Computed values

cubic barium tin oxide; LDA; volume per atom: 13.7 Å³/atom [experimental value: volume 13.87 Å³/atom (diffraction)]